Computed values

Within LDA, Sc<sub>2</sub>O<sub>2</sub>Se [No. 139] is found to have a calculated direct gap E<sub>g</sub>,dir of 1.991 eV. Within HSE06@PBE, Mo2Se3Te [P3m1] (+1.2% biaxial strain in the (0001) plane) is found to have a calculated direct gap E<sub>g</sub>,dir of 1.283 eV. In experiments on Mo2Se3Te (alloy, P63/mmc), the optical gap is 1.42 eV (1 layer, photoluminescence peak). Within PBE+D3(BJ), a two-dimensional structure of Ga<sub>6</sub>Te<sub>3</sub>Se<sub>2</sub>S is found to have a calculated direct gap E<sub>g</sub>,dir of 1.026 eV. CdSnGe<sub>2</sub>N<sub>4</sub> [No. 8] was studied in PBE0@PBE, where its calculated direct gap E<sub>g</sub>,dir equals 2.153 eV. beta-AlGaO<sub>3</sub> was studied in PBEsol, where its calculated direct gap E<sub>g</sub>,dir equals 3.090 eV. Measurements on AlGaO3 (alloy, R-3c) find a band gap of 6.45 eV (film, XPS energy-loss onset). GaCsS<sub>2</sub>-mC16 [No. 15] (+1% [010] uniaxial strain) was studied in rev-vdW-DF2, where its calculated direct gap E<sub>g</sub>,dir equals 2.819 eV. Pb3Zr2HfO9 [Pm] (on the lattice of Pb3Zr2TiO9) was studied in PBE, where its calculated direct gap E<sub>g</sub>,dir equals 2.806 eV. Within PBE+D3(BJ), ZnMgO<sub>2</sub> [No. 156] (-2% [0001] uniaxial strain) is found to have a calculated direct gap E<sub>g</sub>,dir of 1.843 eV. When ZnMgO2 (alloy, P63mc) is measured, the band gap is 4.5 eV (film). Within GW (G0W0@PBE), MoWTe<sub>4</sub> [No. 187] is found to have a calculated direct gap E<sub>g</sub>,dir of 1.287 eV. Within PBE, MgSn2O5 [Cmcm] is found to have a calculated direct gap E<sub>g</sub>,dir of 1.880 eV. A sheet of BN (+2.4% uniaxial strain along a shortest lattice vector) was studied in HSEsol, where its calculated direct gap E<sub>g</sub>,dir equals 5.987 eV. Within PBE+D3(BJ), Zn<sub>3</sub>S<sub>2</sub>Se [No. 44] (under biaxial strain of -3% in the (010) plane, other dimensions fixed) is found to have a calculated direct gap E<sub>g</sub>,dir of 1.983 eV. MoWS<sub>4</sub> [No. 160] (+1% [11-20] uniaxial strain) was studied in vdW-DF-C09, where its calculated direct gap E<sub>g</sub>,dir equals 1.557 eV. Experimentally, unstrained MoWS4 (alloy, P63/mmc) has a smallest direct gap of 1.85 eV (photoluminescence). Within PBE, ZrHfBa<sub>2</sub>O<sub>6</sub> [No. 225] is found to have a calculated direct gap E<sub>g</sub>,dir of 3.303 eV. Within HSE06, ScCsRb<sub>2</sub>F<sub>6</sub> [No. 87] is found to have a calculated direct gap E<sub>g</sub>,dir of 8.284 eV. zinc blende BeO (-0.8% biaxial strain parallel to (111)) was studied in WC, where its calculated direct gap E<sub>g</sub>,dir equals 7.546 eV. As measured, unstrained BeO (wurtzite, P63mc) has a band gap of 10.5 eV (approximate value). Within PBEsol+D3(BJ), AlB<sub>3</sub>N<sub>4</sub> [No. 44] (at 3 GPa) is found to have a calculated direct gap E<sub>g</sub>,dir of 2.482 eV. PbSb2O6-type SrSb<sub>2</sub>O<sub>6</sub> [No. 162] was studied in HSE06@PBE, where its calculated direct gap E<sub>g</sub>,dir equals 4.922 eV. Within PBE0@PBE, LuSbN2F2 [P-4m2] is found to have a calculated direct gap E<sub>g</sub>,dir of 2.268 eV. Within HSEsol, WMo3Te8 [Imm2] (at 1.5 GPa) is found to have a calculated direct gap E<sub>g</sub>,dir of 1.315 eV. Within r²SCAN+D4, rhombohedral AlBiO<sub>3</sub> [No. 161] (P = 2.5 GPa, starting from P1) is found to have a calculated direct gap E<sub>g</sub>,dir of 3.404 eV. wurtzite InN [No. 186] was studied in HSE03, where its calculated direct gap E<sub>g</sub>,dir equals 0.540 eV. Experimentally, it has a band gap of 0.69 eV. B1 ScN (+2% [001] uniaxial strain) was studied in r²SCAN, where its calculated direct gap E<sub>g</sub>,dir equals 1.272 eV. In the lab, unstrained ScN (rock-salt, Fm-3m) shows a smallest direct gap of 2.1 eV. Within HSE06@PBE, Ga<sub>2</sub>ZnSe<sub>4</sub> [No. 40] (under biaxial strain of +1% in the (001) plane, other dimensions fixed) is found to have a calculated direct gap E<sub>g</sub>,dir of 1.671 eV. In the lab, unstrained Ga2ZnSe4 (defective stannite, I-42m) shows a band gap of 2.44 eV (single crystal, 0 K, temperature-dependent optical absorption).